Calculated properties

Compound; Symmetry; Case; Functional; Result; experimental value
C₄Sc₃; P2/c; -; r2SCAN; "calculated density 3.63 g/cc; signed distance to the hull of all other phases (positive above) 28 meV per atom; cohesive energy 6.60 eV atom⁻¹; density of states at the Fermi energy 0.28 per eV per atom"; -
AuBaSbSr; P4/nmm; carriers: holes; a thermal average over PBEsol's bands (fitted to HSE06's, with spin-orbit coupling); conductivity effective mass of holes from the HSE06 band structure 0.367 m_e; -
Cu₂NiO₄; C2/c; -; r2SCAN+U with the gap of HSE06, with independent particles; "extinction coefficient k of the film at 193 nm 1.02; optical constant n of the film at a wavelength of 193 nm 1.36"; -
NaC6; Immm; -; r2SCAN; volume per atom 10.5 A^3/atom; -
BaPTe3; P21/c; temperature: 900, bands: hse06, carriers: holes, doping: 19; strained cells' stresses (r2SCAN); longitudinal elastic constant supplied to AMSET 34 GPa; -
B₈CrFe; P2₁/c; -; r2SCAN; "calculated density 4.42 g/cc; cohesive energy 5.92 eV atom⁻¹; density of states at the Fermi energy 0.111 per eV per atom"; -
Y3RuSe2; Immm; (001) surface; r2SCAN; work function 3.23 eV; -
Al₆NbZr; Fm3̄m; -; r2SCAN; formation energy per atom -0.40 eV atom⁻¹; -
AlCsS₂; C2/c; -; r2SCAN; "calculated density 2.97 g/cc; signed distance to the hull of all other phases (positive above) -79 meV per atom; cohesive energy 4.10 eV atom⁻¹"; -
InRh₂Sc; P4/mmm; -; r2SCAN; "modulus of rigidity 72 GPa; tensile modulus 189 GPa"; -
CdCs₂F₆Hg; Fm3̄m; -; r2SCAN; net magnetic moment μ 0.00 μ_B/atom; -
LaNiC; P42/mmc; -; r2SCAN; "mean linear thermal expansion coefficient at 300 K within the full quasi-harmonic approximation (r2SCAN) 6.1 ppm/K; proportion of the positive part of the thermal expansion coefficient α at 300 K cancelled by phonons with Grüneisen parameter γ < 0, from the r2SCAN functional 2 %; absolute deviation from 8 × 10⁻⁶/K of the average CLTE between 300 and 1000 K, calculated with r²SCAN 1 ppm/K"; -
Dy2IrAu; Fm-3m; (211) surface; r2SCAN; surface formation energy 1.24 J m-2; -
strontium tellurite; Pbca; -; HSE06; theoretical direct gap E_g^dir 4.53 eV; -
copper manganese arsenide; Pnma; -; r2SCAN; compression modulus 94 GPa; -
Ca₃Hf₂O₇; Cmc2₁; -; HSE06; volume per atom 13.3 A^3/atom; -
AsCa₄Li₂O₂Sb; P4/mmm; carriers: both; HSE06 with spin-orbit coupling where it matters, averaged at 300 K, over all directions; direction-averaged hole mass from HSE06 0.21 m_e; -
gupeiite (triiron silicide); -; -; r2SCAN; "maximum local magnetic moment 2.65 Bohr magnetons; magnetization 1.72 T; abs((N_↑ − N_↓)/(N_↑ + N_↓)) at E_F 40 %; min(E_non-FM) − E_FM 80 meV per magnetic atom"; ordered moment = 1.2 μB (for Fe), saturation magnetisation = 1.24 T
AlC₆O₂Sc₅Zr₂; I4/mmm; -; r2SCAN; net magnetic moment μ 0.00 μ_B/atom; -
Pr2HfAs2F4; P-3m1; -; r2SCAN; formation energy per atom -3.15 eV atom⁻¹; -
Rb₂SnTe₄; Pnma; -; DD-RSH-CAM with spin-orbit coupling; theoretical band-gap energy 1.28 eV; -
PS₂Tb₃; Immm; wavelength: 555, thickness: 200; PBEsol; "CIELAB red–green component 16; b* -12; CIELAB chroma 20; solar absorptivity of a planar surface 42 %; visible light transmittance of a film 200 nm thick 3 %; energy width of the hyperbolic regime 0.00 eV"; -
NNbO₃Ti; Imm2; -; r2SCAN; net magnetic moment μ 0.00 μ_B/atom; -
Co₃Ge₂Mn₂PV; Amm2; -; r2SCAN; volume per atom 12.5 A^3/atom; -